First-principles data

According to PW91, TiNbRu2 [P4/mmm] has a theoretical E$_g$ of 0.00 eV.
At the GW (G0W0 from PBE) level, cubic BaF$_2$ shows a theoretical E$_g$ of 9.64 eV. As measured, it has a band gap of 10.5 eV.